First-principles data

ferroelectric LiNbO3 in R3c, -1.5% biaxial strain in the (0001) plane; PET-MAD-S 1.6 (machine-learned potential); strain energy per atom 3.017 meV per atom; direction-averaged in-plane stress σip (positive for tension) -3.251 GPa
PtPdNi2Si4 in Pm, +1.6% biaxial strain in the (010) plane; PBEsol; maximum first-shell Si–neighbour separation r_max 2.736 angstrom; strain perpendicular to the (010) plane -2.096 %
TiVCSi in R3m; AM05 (remark: doubtful: it includes the strain energy of another functional's geometry); enthalpy of formation -0.63 eV atom⁻¹
antifluorite Rb2O in Fm-3m; PBEsol; theoretical band gap 1.49 eV
SiGe in R-3m; GFN1-xTB (tight binding); VRH shear modulus G 39.08 GPa; Young's modulus E in the Hill approximation 100.2 GPa; stiffness matrix element C11 134.8 GPa; stiffness matrix element C12 50.29 GPa; stiffness matrix element C13 44.35 GPa; stiffness matrix element C33 139.7 GPa
CuAu-ordered copper indium diselenide, +3% uniaxial strain along [001]; r2SCAN (remark: without LO-TO splitting); maximum zone-center phonon frequency (no LO-TO splitting) 210 cm-1; vs expt.: unstrained CuInSe2 (I-42d): highest zone-centre phonon = 212 cm⁻¹ (unpolarised far-infrared reflectivity)
HfZrTiN3 in Imm2; revPBE (remark: doubtful: it includes the strain energy of another functional's geometry); enthalpy of formation -1.51 eV atom⁻¹
HfTi3O8 in Cm, +2% biaxial strain in the (100) plane, other dimensions held; GFN1-xTB (tight binding); me* 3.02 mₑ
lonsdaleite-type tin, -1% biaxial strain in the (11-20) plane; PBEsol; volume per atom 34.4 A^3/atom; vs expt.: unstrained Sn (I41/amd): volume = 27.05 Å³/atom (diffraction)
Fe2CoPd5 in P4/mmm; PBE; net magnetization 1.22 Bohr magnetons per atom
L10 PtPd, -1.5% biaxial strain in the (001) plane, other dimensions held; PBEsol; wavenumber of the lowest-lying optical phonon at the Brillouin zone centre (negative if imaginary) 157.6 cm-1
Sc2H3Br3 in R32; PBE+D3(BJ); bulk modulus K 52 GPa
TeMoO6 in Pmm2; PET-OMat-S (machine-learned potential); volume per atom 14.0 A^3/atom
Cu4BiAs3S4 in Pm, -0.8% biaxial strain in the (001) plane; SevenNet-l3i5 (machine-learned potential); volume per atom 20.8 A^3/atom
Ru3Ir in Pmm2, +1.5% biaxial strain in the (010) plane, other dimensions held; rev-vdW-DF2; density of states within about 0.2 eV of the Fermi energy 0.837 states/eV per atom; mean Fermi velocity ⟨vF⟩ 5.666 10⁵ m/s
matlockite (PbFCl), +3% biaxial strain in the (001) plane; PBE; mh* (harmonic average over directions) 1.428 mₑ; strain energy per atom 6.160 meV per atom; direction-averaged in-plane stress σip (positive for tension) 1.582 GPa
Hf4Ta3 in Imm2, at 3 GPa; LDA; maximum first-shell Hf–neighbour separation r_max 3.107 angstrom; volumetric change -1.956 %
Ba3SeTe2 in P3m1, P3m1 order with 31% unlike pairs; PET-OMat-S (machine-learned potential); VRH shear modulus G 15.91 GPa; Young's modulus E in the Hill approximation 40.50 GPa; largest normal-mode wavenumber at the simulation cell's Brillouin-zone center 144.9 cm-1; energy relative to the P-6m2 ordering with 38% unlike pairs -6.637 meV per atom
OsRuAs4 in P2/m, +1.5% uniaxial strain along [001]; PBE; volume per atom 17.4 A^3/atom
TaRu in P4/mmm, +2% biaxial strain in the (001) plane, other dimensions held; PBE; mean NN distance 2.791 angstrom; min. Ta–1NN distance 2.791 angstrom; maximum first-shell Ta–neighbour separation r_max 3.418 angstrom
CoRu3Si8 in Pmmm; r2SCAN+rVV10; theoretical band gap 0.00 eV
FeCo3S8 in R-3, +2% biaxial strain in the (0001) plane, other dimensions held; HSEsol; maximum local spin moment 1.071 μ_B
LaSc2S4Br in P4/mmm, +1.5% shear strain between [001] and [100]; PBEsol; mh* (harmonic average over directions) 0.612 mₑ; strain energy per atom 0.135 meV per atom; shearing stress (τ) 0.101 GPa
SrO2 in I4/mmm; r2SCAN; wavenumber of the lowest-lying optical phonon at the Brillouin zone centre (negative if imaginary) 113.4 cm-1